Calculated properties

Ba₂TiOS₃ (#71) by r2SCAN+D3(BJ) -> mean electron mass 1.01 electron masses
Mg₂CdTe₂Se (#36) by mTASK -> calculated band gap 3.94 eV
YInSc₂Al₂N₆ (#8), +1.5% shear strain between [001] and [010] by DFT-PBEsol -> calculated smallest direct gap 1.501 eV
ordered Al₀.₅In₀.₅P₀.₂₅As₀.₇₅ (#12), +3.6% biaxial strain in the (001) plane by CHGNet 0.3.0 (machine-learned potential) -> energy relative to the unstrained cell 22.70 meV/atom, mean in-plane stress, positive in tension 2.372 GPa
GaAl₂Sb₃ (gallium aluminum antimonide) (#36) by DFT-r2SCAN -> density 4.625 g/cm³, mean distance to the nearest neighbour 2.663 Å, lattice constant a 4.345 Å, lattice constant b 22.57 Å, lattice constant c 7.162 Å, mean distance from the Sb site to its 4 nearest neighbours 2.669 Å
PbTe₂ (lead telluride) (#140) by SevenNet-0 (machine-learned potential) -> volume 34.2 Å³ per atom
In3Al2P2Sb3 (R3m), on the lattice of In3Al2As2Sb3 by DFT-HSE06 -> calculated band gap 0.00 eV
ordered CdS₀.₈Se₀.₂ (#160) by DFT-HSE06 -> calculated band gap 1.69 eV
ordered CsNa₀.₅Li₀.₅Te (#115) by DFT-r2SCAN -> calculated smallest direct gap 2.875 eV
MoSeTe (#164) by r2SCAN+rVV10 -> lowest optical phonon at the zone centre (negative if imaginary) 18.72 cm⁻¹
PbGeTeO₆ (#149) by SevenNet-0 (machine-learned potential) -> lowest optical phonon at the zone centre (negative if imaginary) 68.27 cm⁻¹
ordered ScAl₀.₇₅Ga₀.₂₅O₃ (#2) by DFT-PBEsol -> transverse speed of sound in a polycrystal 4.946 km/s, elastic Debye temperature 776.0 K
WZnAl2 (I-4m2), at 15 GPa by MS2 -> density of states within about 0.2 eV of the Fermi level 0.122 states/eV per atom
BaAlGaTe₄ (barium aluminum gallium telluride) (#111) by DFT-r2SCAN -> hole mass (harmonic mean over directions) 0.661 m_e, highest zone-centre vibration of the computed cell 330.6 cm⁻¹, energy of mixing from BaAl2Te4 and BaGa2Te4 in the P4/nbm structure 1.465 meV/atom
Ra₃SrSe₄ (radium strontium selenide) (#65) by DD-RSH-CAM -> calculated smallest direct gap 3.683 eV
Sc₂InN₃ (scandium indium nitride) (#164) by DFT-r2SCAN -> calculated band gap 1.41 eV
Ca₃PBr₃ (#221), -0.5% uniaxial strain along [001] by DFT-HSE06 -> calculated smallest direct gap 2.487 eV
B5N3PAs (Imm2) by r2SCAN+SOC -> mean electron mass 0.34 electron masses
TaW₃Mo₂ intermetallic (#35) by HISS -> calculated band gap 0.00 eV
VNi intermetallic (#11), -0.8% uniaxial strain along [010] by HSE12s -> lowest optical phonon at the zone centre (negative if imaginary) 110.8 cm⁻¹
SnPtS4 (P-3m1), at 2 GPa by PBEsol on HSE06 bands + SOC (remark: doubtful) -> hole mobility at 300 K (along c) 51.68 cm²/(V s)
La₃Ga₂ intermetallic (#139) by DFT (LDA) -> energy of formation -0.41 eV per atom
chalcopyrite AgTlSe₂, -2.25% biaxial strain in the (100) plane by DFT-PBEsol -> volume 28.1 Å³ per atom [experimental value: unstrained AgTlSe2 (P-31m): volume = 28.01 Å³/atom (diffraction)]
SrPdH₄ (strontium palladium hydride) (#71), +4.5% shear strain between [001] and [100] by DFT-PBEsol -> static permittivity 12.5